Calculated properties

With HSE06+D3(BJ)-ATM, we obtain for stannite-type InZn$_{2}$CuSe$_{4}$ a theoretical max. energy gap near E$_{F}$ of 1.450 eV and a theoretical occupied-unoccupied gap of 1.450 eV.
With hybrid DFT (HSE06), we obtain for a Zn$_{\mathrm{Al}}$ center (site 2 of 2) in defect chalcopyrite Al$_{2}$CdTe$_{4}$ (1-in-10 replacement) a theoretical max. energy gap near E$_{F}$ of 2.084 eV, a theoretical occupied-unoccupied gap of 0.056 eV and a highest spin magnetic moment among all atomic sites of 0.069 μ_B.
Calculations on a Se$_{\mathrm{S}}$ center in Pb$_{2}$TeS [#166] (biaxial ε$_{∥}$ = -1.5% in (0001) ({111} in cubic indices), 14.3% Se) with HSE06@PBE yield a theoretical max. energy gap near E$_{F}$ of 0.836 eV and a theoretical occupied-unoccupied gap of 0.836 eV.
When GaAl3O6 (alloy, R-3c) is measured, the band gap is 7.88 eV (film, XPS energy-loss onset). Calculations on gallium aluminum oxide (GaAl$_{3}$O$_{6}$) [#146] with mBJ yield a theoretical max. energy gap near E$_{F}$ of 6.722 eV and a theoretical occupied-unoccupied gap of 6.722 eV.
Experimentally, undoped CdO (Fm-3m) has an optical gap of 2.3 eV. With DFT (r2SCAN), we obtain for a neutral V$_{\mathrm{O}}$ center in zincblende cadmium oxide (32-atom supercell) a theoretical max. energy gap near E$_{F}$ of 1.297 eV and a theoretical occupied-unoccupied gap of 1.297 eV.
Calculations on scandium indium aluminum nitride (ScIn$_{3}$Al$_{2}$N$_{6}$) [#156] with DFT (r2SCAN) yield a theoretical max. energy gap near E$_{F}$ of 1.199 eV and a theoretical occupied-unoccupied gap of 1.199 eV.
Experiment gives YTaO4 (P2/c) an optical gap of 5.1 eV (at an unstated temperature, from absorption and luminescence, on a powder). With DFT (LDA), we obtain for a N$_{\mathrm{O}}$ center (3-fold site) in M'-yttrium tantalate (x_N = 6.25%) a theoretical max. energy gap near E$_{F}$ of 2.794 eV and a theoretical occupied-unoccupied gap of 0.296 eV.
With PW91, we obtain for a Br$_{\mathrm{Te}}$ center (6-fold site) in a sheet of Sb$_{2}$Te$_{3}$ (antimony telluride) (x_Br = 8.33%) (remark: doubtful: the moment doesn't fit the electron count, so bands are partly filled on this k-mesh) a theoretical max. energy gap near E$_{F}$ of 0.423 eV and a theoretical occupied-unoccupied gap of 0.000 eV.
With hybrid DFT (HSE06), we obtain for a neutral V$_{\mathrm{S}}$ center in a sheet of TiS$_{2}$ (titanium disulfide) (48-atom supercell) a theoretical max. energy gap near E$_{F}$ of 0.555 eV, a theoretical occupied-unoccupied gap of 0.166 eV and a highest spin magnetic moment among all atomic sites of 0.155 μ_B.
Calculations on Si substituting for N (site 1 of 3) in Sc4InN5 [R-3m] (6.67% Si) with DFT (PBE) yield a theoretical max. energy gap near E$_{F}$ of 0.401 eV and a theoretical occupied-unoccupied gap of 0.000 eV.
As measured, Si0.70Ge0.30 (alloy, amorphous) has an optical gap of 1.5 eV (film, hydrogenated (a-Si1-xGex:H)). With HSE06@PBE, we obtain for a neutral Si-on-Ge antisite (site 3 of 3) in Ge3Si7 [R3m] (30-atom cell) a theoretical max. energy gap near E$_{F}$ of 1.131 eV and a theoretical occupied-unoccupied gap of 1.131 eV.
With DFT (PBEsol), we obtain for barium lanthanum aluminum oxide (BaLaAlO$_{4}$) [#107] a theoretical max. energy gap near E$_{F}$ of 2.701 eV and a theoretical occupied-unoccupied gap of 2.701 eV.
Calculations on a neutral S$_{\mathrm{Sn}}$ center in SnHfS$_{3}$Se [#156] (24-atom supercell) with PBEsol0 yield a theoretical max. energy gap near E$_{F}$ of 1.899 eV and a theoretical occupied-unoccupied gap of 1.899 eV.
With WC, we obtain for magnesium mercury zinc telluride (MgHgZnTe$_{3}$) [#44] a theoretical max. energy gap near E$_{F}$ of 0.642 eV and a theoretical occupied-unoccupied gap of 0.642 eV.
Calculations on a Bi$_{\mathrm{Sb}}$ center in Al$_{4}$As$_{3}$Sb [#25] (1-in-4 replacement) with HSE06@PBE yield a theoretical max. energy gap near E$_{F}$ of 1.371 eV and a theoretical occupied-unoccupied gap of 1.371 eV.
With mBJ, we obtain for InGaAlP3 [P3m1] a theoretical max. energy gap near E$_{F}$ of 1.640 eV and a theoretical occupied-unoccupied gap of 1.640 eV.
Calculations on a neutral V$_{\mathrm{Te}}$ center (site 5 of 5) in Mo$_{4}$S$_{2}$SeTe$_{5}$ [#6] (24-atom supercell) with HSE03 yield a theoretical max. energy gap near E$_{F}$ of 0.205 eV and a theoretical occupied-unoccupied gap of 0.205 eV.
Calculations on a Se$_{\mathrm{S}}$ center in ZnGeCS [#24] (1-in-8 replacement) with PBE0@PBE yield a theoretical max. energy gap near E$_{F}$ of 1.764 eV and a theoretical occupied-unoccupied gap of 1.764 eV.
With DFT (PBEsol), we obtain for a Pb$_{\mathrm{Bi}}$ center (site 3 of 4) in a sheet of SnGeBi$_{4}$Se$_{8}$ (x_Pb = 25%) a theoretical max. energy gap near E$_{F}$ of 0.288 eV and a theoretical occupied-unoccupied gap of 0.000 eV.
With PW91, we obtain for a neutral V$_{\mathrm{Zn}}$ center in magnesium zinc telluride (MgZnTe$_{2}$) [#156] (36-atom supercell) a theoretical max. energy gap near E$_{F}$ of 1.586 eV and a theoretical occupied-unoccupied gap of 0.000 eV.
Calculations on a C$_{\mathrm{N}}$ center in cubic spinel germanium nitride (x_C = 3.12%) with HSE06+D3(BJ) yield a theoretical max. energy gap near E$_{F}$ of 2.438 eV, a theoretical occupied-unoccupied gap of 0.000 eV, a net magnetic moment of the simulation cell (spin only) of 1 μ_B and a highest spin magnetic moment among all atomic sites of 0.281 μ_B.
With DFT (r2SCAN), we obtain for a Ga$_{\mathrm{Si}}$ center (site 4 of 5) in Ge$_{7}$Si$_{5}$ [#156] (1-in-15 replacement) a theoretical max. energy gap near E$_{F}$ of 0.380 eV and a theoretical occupied-unoccupied gap of 0.000 eV.
In experiments on Si0.5Ge0.5 (alloy, amorphous), the optical gap is 1.43 eV (film, hydrogenated a-Si,Ge:H, about 50 at.% Ge, magnetron sputtered, Tauc plot). With hybrid DFT (HSE06), we obtain for SiGe [#156] a theoretical max. energy gap near E$_{F}$ of 0.880 eV and a theoretical occupied-unoccupied gap of 0.880 eV.
In experiments on unstrained AlN (2H, P63mc), the band gap is 6.2 eV (300 K). With hybrid DFT (HSE06), we obtain for AlN (aluminum nitride) [#166] (at a (111) biaxial strain of +0.8%) a theoretical max. energy gap near E$_{F}$ of 5.823 eV and a theoretical occupied-unoccupied gap of 5.823 eV.
Calculations on a neutral O vacancy (site 3 of 6) in Hf3ZrO8 [Pmm2] (24-atom cell) with PBEsol+U yield a theoretical max. energy gap near E$_{F}$ of 2.533 eV and a theoretical occupied-unoccupied gap of 1.031 eV.
With AM05, we obtain for indium gallium aluminum nitride (In$_{2}$GaAlN$_{4}$) [#6] a theoretical max. energy gap near E$_{F}$ of 0.965 eV and a theoretical occupied-unoccupied gap of 0.965 eV.
With DFT (PBE), we obtain for a S$_{\mathrm{N}}$ center (next to 4 Ge) in SnGe$_{5}$N$_{8}$ [#166] (1-in-16 replacement) a theoretical max. energy gap near E$_{F}$ of 0.669 eV and a theoretical occupied-unoccupied gap of 0.000 eV.
Calculations on a Se$_{\mathrm{Sb}}$ center (next to 4 Al) in gallium aluminum antimonide (GaAl$_{2}$Sb$_{3}$) [#119] (1-in-15 replacement) with mBJ yield a theoretical max. energy gap near E$_{F}$ of 1.205 eV and a theoretical occupied-unoccupied gap of 0.000 eV.
Measurements on CuI (F-43m) find a band gap of 3.06 eV (sphalerite, 298 K). Calculations on zincblende copper(I) iodide with B3LYP yield a theoretical max. energy gap near E$_{F}$ of 3.217 eV and a theoretical occupied-unoccupied gap of 3.217 eV.
With hybrid DFT (HSE06), we obtain for a neutral V$_{\mathrm{Li}}$ center (site 3 of 8) in NbTaLi$_{16}$P$_{8}$O [#146] (27-atom supercell) a theoretical max. energy gap near E$_{F}$ of 2.005 eV, a theoretical occupied-unoccupied gap of 0.000 eV, a net magnetic moment of the simulation cell (spin only) of 1 μ_B and a highest spin magnetic moment among all atomic sites of 0.122 μ_B.
With DFT (PBEsol), we obtain for a neutral S-on-Se antisite (site 2 of 2) in Cd2SSe [P3m1] (32-atom cell) a theoretical max. energy gap near E$_{F}$ of 0.646 eV and a theoretical occupied-unoccupied gap of 0.646 eV.
When B (phase not stated) is measured, the band gap is 1.5 eV (approximate). Calculations on alpha-B [R-3m] with DFT (PBEsol) yield a theoretical max. energy gap near E$_{F}$ of 1.324 eV and a theoretical occupied-unoccupied gap of 1.324 eV.